Simulation summary

Q: What does r2SCAN+rVV10 give for cubic perovskite cesium cadmium tribromide in Pm3̄m, No. 221?
A: The ΔHf is -1.48 eV/atom.
When CsCdBr3 (P63/mmc) is measured, the formation enthalpy is -743 kJ/mol (powder, 298.1 K, solution calorimetry).

Task: estimate the r2SCAN result for BaCuBe₁₂ in Fm3̄c, No. 226.
Answer: ΔHf 0.06 eV/atom

Task: estimate the HSE06 result for BaZn₂N₂ in P3̄m1, No. 164.
Answer: ΔHf -0.17 eV/atom

Q: What does r2SCANh give for Tb4As2Se3 in Cm?
A: The ΔHf is -2.06 eV/atom.